Calculated properties

crystal, symmetry, system, theory, result, experiment
GdGeKS₄, P2₁, -, PBE+U, a-axis lattice constant 6.600 Å; cell parameter along the b axis 6.758 Å; cell length c 8.778 Å; interaxial angle β in the conventional cell 107.2 deg, -
ordered Hf₀.₅Zr₀.₅Mo₂N₃, P312, (0001)-plane biaxial strain: +0.5%, r2SCAN, N(E) within ~0.4 eV of EF 0.302 states/eV per atom; ΔE vs. the undeformed cell 1.012 meV per atom; mean in-plane stress (negative in compression) 2.965 GPa, -
Co₂NiP₂Pd, P-62m, -, SevenNet-l3i5 (machine-learned potential), formation energy from the elements -0.36 eV/atom, -
Cl₂P₂SbTa, P-6m2, -, rev-vdW-DF2, N(E) within ~0.2 eV of EF 0.607 states/eV per atom, -
BaSe₃Zr, Pnma, -, PBEsol, formation energy from the elements -1.69 eV/atom, -
BaSrTi2O6, P4/mmm, -0.5% biaxial strain in the (110) plane, MACE-MPA-0+D3(BJ) (machine-learned potential), ΔE vs. the undeformed cell 0.733 meV per atom; mean in-plane stress (negative in compression) -1.917 GPa, -
body-centered tetragonal In, -, -, MACE-MPA-0 (machine-learned potential), cell volume per atom 27.5 A^3/atom, volume = 26.02 Å³/atom (diffraction)
ordered GaSe₀.₇₅S₀.₂₅, P3m1, -, CHGNet 0.3.0+D3(BJ) (machine-learned potential), cell volume per atom 23.0 A^3/atom, -